When Cu2ZnSiS4 (Pmn21) is measured, the volume is 18.26 Å³/atom (296 K, diffraction). We ran r2SCAN+rVV10 on wurtzite-stannite copper zinc silicon sulfide and found that its V/N is 18 A^3/atom.
When cubic sodium yttrium chloride [Fm-3m] is calculated with hybrid DFT (HSE06), the theoretical bandgap energy is 5.2 eV.
We ran r2SCAN+rVV10 on orthorhombic Be7BP3 [Amm2] and found that its E_f is -0.2 eV atom⁻¹.
In the lab, LaAs (NaCl structure, Fm-3m) shows a formation enthalpy of -73 kcal/mol. When LaAs [Pm-3m] is calculated with r2SCAN+rVV10, the E_f is -1.5 eV atom⁻¹.
When LiAg2VO4 [Fdd2] is calculated with DFT (r2SCAN), the E_f is -1.6 eV atom⁻¹.
When trigonal Ti2CH2 [P-3m1] is calculated with DFT (r2SCAN), the density is 4.39 g/cm³, the E_compound − E_competing phases is -119 meV/atom, the cohesive energy (E_coh) is 5.17 eV atom⁻¹ and the DOS at the Fermi level is 0.17 per eV per atom.
When Hf3Ta2N4 [R-3m] (no spin) is calculated with DFT (r2SCAN), the bulk modulus is 282 GPa.
Measurements on YNi5 (P6/mmm) find a volume of 13.65 Å³/atom (diffraction). When CaCu5-type YNi5 is calculated with DFT (r2SCAN), the V/N is 13 A^3/atom.
When triclinic manganese niobium fluoride MnNbF6 [P-1] (transition: Néel) is calculated with r2SCAN fit to orders, the molecular-field Néel point (fit to ordered spin states) is 66 K, the Weiss temperature θ from a fit to spin-configuration energies is -28 K, the magnon bandwidth W from a fit to the energies of magnetic configurations is 34 meV and the magnon velocity from energy mapping is 2.3 km s⁻¹.
When cubic barium zinc phosphide BaZn3P3 [Pm-3n] is calculated with DFT (r2SCAN), the net magnetization is 0.0 Bohr magnetons per atom.
We ran r2SCAN+rVV10 on tetragonal Mg5ZnP2N2 [I422] and found that its E_f is -0.8 eV atom⁻¹.
We ran DFT (r2SCAN) on tetragonal Mn-Fe-Pt compound MnFePt2 [I4/mmm] and found that its E_f is -0.5 eV atom⁻¹.
Experimentally, Tl2TeS3 (Pnma) has a volume of 27.41 Å³/atom (293 K, diffraction). When orthorhombic Tl2TeS3 [Pnma] is calculated with r2SCAN+rVV10, the V/N is 27 A^3/atom.
We ran DFT (PBE) on SmBO3 [P-1] and found that its E_f is -3.0 eV atom⁻¹.
We ran DFT (r2SCAN) on tetragonal barium copper iridium oxide Ba2CuIrO6 [I4/mmm] and found that its density is 7.84 g/cm³, its E_compound − E_competing phases is 12 meV/atom, its cohesive energy (E_coh) is 5.01 eV atom⁻¹ and its DOS at the Fermi level is 0.12 per eV per atom.
We ran DFT (r2SCAN) on orthorhombic lithium calcium phosphide LiCaP [Pnma] and found that its E_f is -1.2 eV atom⁻¹.
When orthorhombic iron(III) fluoride [Immm] is calculated with r2SCAN+U, the net magnetization is 0.0 Bohr magnetons per atom.
When tetragonal Mn2FeOF5 [P-421m] is calculated with DFT (r2SCAN), the density is 4.22 g/cm³, the E_compound − E_competing phases is 21 meV/atom and the cohesive energy (E_coh) is 4.65 eV atom⁻¹.
When trigonal Au-Be compound Au8Be [P-3m1] (spin-unpolarized) is calculated with DFT (r2SCAN), the density is 16.83 g/cm³, the cohesive energy (E_coh) is 3.42 eV atom⁻¹ and the DOS at the Fermi level is 0.33 per eV per atom.
We ran DFT (r2SCAN) on tetragonal copper beryllium rhenium oxide Cu2BeRe4O16 [I4122] and found that its theoretical bandgap energy is 1.9 eV.
We ran DFT (r2SCAN) on orthorhombic V-Al compound V4Al [Immm] and found that its net magnetization is 0.0 Bohr magnetons per atom.
We ran r2SCAN+U on orthorhombic sodium manganese chloride NaMnCl4 [Fdd2] and found that its V/N is 24 A^3/atom.
We ran G₀W₀@r2SCAN on La2GaAlO6 [R-3] and found that its theoretical smallest vertical QP gap minus fundamental QP gap (G₀W₀ without e–h interaction) is 0.09 eV.
When monoclinic lithium beryllium nitride LiBeN [P21/c] is calculated with DFT (r2SCAN), the E_f is -1.0 eV atom⁻¹.